DFT results

- cubic Be5Pd (F-43m, no. 216): HSE06 calculated band gap 0.00 eV
- orthorhombic K2PbSb2 (Ibam, no. 72): HISS calculated band gap 0.72 eV
- orthorhombic C4NbTa2V (Cmmm, no. 65): HSE06 calculated band gap 0.00 eV
- orthorhombic MgO4S (Pmn21, no. 31): r2SCANh calculated band gap 7.65 eV
- tetragonal Al2GaP2Sb (I-4m2, no. 119), +2% biaxial strain in the (001) plane: HSE06 calculated band gap 1.66 eV
- monoclinic P2SSe2 (C2/m, no. 12): SOGGA11-X calculated band gap 2.27 eV
- monoclinic HfO8Si2Sn (C2/m, no. 12): HSE06 calculated band gap 4.76 eV
- monoclinic N6Sc5Y (P2/m, no. 10): HSE06 calculated band gap 0.92 eV
- orthorhombic O6V2Zn (Amm2, no. 38): HSE06 calculated band gap 3.29 eV; vs experimental value: O6V2Zn (C2/m): band gap = 2.09 eV (powder, diffuse reflectance)
- monoclinic Au2HgS2Se2Si (C2, no. 5): r2SCAN calculated band gap 1.82 eV
- tetragonal AlCu2Mg8Zn (P422, no. 89), +0.5% uniaxial strain along [001]: HSE06 calculated band gap 0.00 eV
- orthorhombic Ba3O7Sn2 (Cmmm, no. 65), +2% biaxial strain in the (001) plane: HSE06 calculated band gap 3.30 eV
- orthorhombic Al3As3InP (Pmm2, no. 25), -3% uniaxial strain along [010]: TASK calculated band gap 1.91 eV
- triclinic Cd2GeO10Si3 (P-1, no. 2): HSE06 calculated band gap 4.76 eV
- rhombohedral InMg4Zn2 (R-3m, no. 166): HSEsol calculated band gap 0.00 eV
- orthorhombic Au2NaRbSSe (Amm2, no. 38): rSCAN calculated band gap 1.93 eV